First-principles data

| formula | space group | case | method | remark | result | observed |
|---|---|---|---|---|---|---|
| Ag2WO4 | Fd-3m | - | r2SCAN | - | computed E$_g$^dir 2.022 eV | band gap = 3.21 eV (powder, diffuse reflectance) |
| FeCo$_2$Ni$_3$ intermetallic | C2/m | at 20 GPa | PBEsol | - | maximum first-shell bond length around nickel 2.426 angstrom; ΔV/V$_0$ -7.088 % | - |
| niobium oxide (Nb$_2$O$_5$) | Pmm2 | - | revTPSS | - | computed bandgap 1.4 eV | Nb2O5 (phase not stated): band gap = 3.4 eV (approximate) |
| tungsten sulfide (WS$_3$) | P-42$_1$m | at 1 GPa | PBE+D3(BJ) | - | ΔV/V$_0$ -7.588 % | - |
| pyrite-type PdSb$_2$ | - | - | MACE-MPA-0 (machine-learned potential) | - | atomic volume 24 A^3/atom | volume = 22.45 Å³/atom (diffraction) |
| lanthanum yttrium aluminum oxide (La$_2$Y$_2$Al$_2$O$_9$) | P3m1 | - | HSEsol | - | computed bandgap 3.1 eV | - |
| zinc-blende AlP | F-43m | -0.75% uniaxial strain along [001] | LDA | - | lowest optical-branch frequency at the BZ center (negative for an imaginary mode) 439.7 cm⁻¹; relative permittivity ε$_r$ (electronic contribution, averaged over directions) 8.320; n$_{avg}$ (long-wavelength limit, mean over directions) 2.884; n$_e$ − n$_o$ -0.010 | unstrained AlP (cubic, F-43m): electronic permittivity = 7.6; unstrained AlP (zincblende, F-43m): refractive index = 3 (300 K) |
| magnesium mercury sulfide (MgHgS$_2$) | P-4m2 | - | HSE06 | - | computed E$_g$^dir 2.032 eV | - |
| M'-LuTaO$_4$ | - | +3% biaxial strain in the (001) plane | PET-OMat-S (machine-learned potential) | doubtful: this method may have relaxed the cell to another structure than the given one | atomic volume 13 A^3/atom | unstrained LuTaO4 (P2/c): volume = 11.92 Å³/atom (diffraction) |
| W$_4$SeS$_7$ | Cm | -2.4% biaxial strain in the (100) plane | PBE+D3(BJ) | doubtful | average electron effective mass 0.43 m₀ | - |
| cubic Laves phase YAl$_2$ | - | +1% biaxial strain in the (001) plane | PBEsol | - | calculated density 3.924 g/cm3; mean nearest-neighbour distance 2.924 angstrom; min. Al–1NN distance 2.769 angstrom; maximum first-shell bond length around aluminum 2.788 angstrom; relative change in the (001) interplanar spacing -0.379 % | unstrained YAl2 (Fd-3m): density = 3.933 g/cm³ (X-ray density) |
| RhPt intermetallic | P4/mmm | +1.6% biaxial strain in the (110) plane, other dimensions held | PW91 | - | average DOS within approximately ±0.2 eV of the Fermi level 1.820 states/eV per atom | - |
| fcc Pt | - | - | r2SCAN | - | average DOS within approximately ±0.2 eV of the Fermi level 1.776 states/eV per atom; average Fermi velocity 4.182 10⁵ m/s; polycrystalline shear modulus in the Voigt-Reuss-Hill approximation 57.80 GPa; Young's modulus (Voigt–Reuss–Hill average) 161.6 GPa; single-crystal elastic constant C11 320.6 GPa; single-crystal elastic constant C12 236.0 GPa | shear modulus = 61 GPa (fcc), Young's modulus = 171 GPa (face-centered cubic), C11 = 347 GPa (cubic, single crystal, 298 K), C12 = 251 GPa (fcc) |
| lead tin oxide (PbSnO$_2$) | P4mm | - | LDA | - | average electron effective mass 0.24 m₀ | - |
| ZnGeSn$_2$P$_4$ | I-4 | - | PBE | - | average DOS within approximately ±0.2 eV of the Fermi level 0.464 states/eV per atom | - |
| Zn$_2$NCl | P3m1 | +3% biaxial strain in the (0001) plane | SevenNet-0+D3(BJ) (machine-learned potential) | - | lowest optical-branch frequency at the BZ center (negative for an imaginary mode) 60.80 cm⁻¹ | - |